## K2NaInAs2 in No. 15, germanium at the arsenic position (GeAs), 1 in every 8 substituted
hybrid DFT (HSE06) results
computed largest energy gap near the Fermi level: 0.753 eV
computed electronic gap between occupied and empty levels: 0.753 eV
total spin magnetic moment of the cell: 1 Bohr magnetons
largest on-site spin moment: 0.360 Bohr magnetons

## FrTlCl3 in No. 148, rubidium at the francium position (RbFr), 1 in every 6 substituted
hybrid DFT (HSE06) results
remark: doubtful
computed largest energy gap near the Fermi level: 2.292 eV

## Cu2ZnSiS2Se2 in C2, Ni substituting for Cu, 1 in 8
hybrid DFT (HSE06) results
remark: doubtful
computed largest energy gap near the Fermi level: 1.790 eV

## Cd5OS4 in No. 119, tellurium at the sulfur position (TeS) (site 2 of 2), 1 in every 12 substituted
DFT (r2SCAN) results
computed largest energy gap near the Fermi level: 1.015 eV
computed electronic gap between occupied and empty levels: 1.015 eV

## TlCu2InCl6 in No. 148
PBE0 results
computed largest energy gap near the Fermi level: 3.651 eV
computed electronic gap between occupied and empty levels: 3.651 eV

## In2Si2O7 in Fd-3m, H substituting for O (4-fold site), 1 in 28
hybrid DFT (HSE06) results
computed largest energy gap near the Fermi level: 3.753 eV
computed electronic gap between occupied and empty levels: 0.000 eV

## AgCuIn2Se2Te2 in C2, neutral Te vacancy, 32-atom cell
hybrid DFT (HSE06) results
computed largest energy gap near the Fermi level: 0.585 eV
computed electronic gap between occupied and empty levels: 0.585 eV

## Ba2CuO2F in No. 166, neutral oxygen vacancy (VO), supercell of 42 atoms
hybrid DFT (HSE06) results
computed largest energy gap near the Fermi level: 2.054 eV
computed electronic gap between occupied and empty levels: 2.054 eV

## MgCd3Zn2Se6 in No. 8, arsenic at the selenium position (AsSe) (site 4 of 6), 1 in every 18 substituted
DFT (LDA) results
computed largest energy gap near the Fermi level: 0.432 eV
computed electronic gap between occupied and empty levels: 0.000 eV

## Ba3Y4O9 in No. 146, lanthanum at the barium position (LaBa) (site 3 of 3), x_La = 16.7%
DFT (r2SCAN) results
computed largest energy gap near the Fermi level: 3.118 eV
computed electronic gap between occupied and empty levels: 0.731 eV
experiment: undoped Ba3Y4O9 (R3): band gap = 5.59 eV (powder, diffuse reflectance)

## thortveitite-type Y2Si2O7, tungsten at the silicon position (WSi), 1 in every 6 substituted
hybrid DFT (HSE06) results
computed largest energy gap near the Fermi level: 3.752 eV
computed electronic gap between occupied and empty levels: 2.516 eV
total spin magnetic moment of the cell: 2 Bohr magnetons
largest on-site spin moment: 0.927 Bohr magnetons

## NaSnBr3, 2D slab
hybrid DFT (HSE06) results
computed largest energy gap near the Fermi level: 3.084 eV
computed electronic gap between occupied and empty levels: 3.084 eV